* Ga3Al3P4As2 (Pmm2, orthorhombic), uniaxially strained by -1% along [010]: GFN1-xTB (tight binding) atomic volume 22.0 Å³/atom
* NiCu3 (Cmmm, orthorhombic), 4.5 GPa: EAM (force field) atomic volume 11.5 Å³/atom
* CeZr (R-3m, rhombohedral), under biaxial strain of +1.5% in the (0001) plane: DFT (PBEsol) atomic volume 24.4 Å³/atom
* ZnSiO3 (zinc metasilicate) (Imm2, orthorhombic): MACE-MPA-0 (machine-learned potential) atomic volume 9.2 Å³/atom; vs experiment: ZnSiO3 (C2/c): volume 11.05 Å³/atom (diffraction)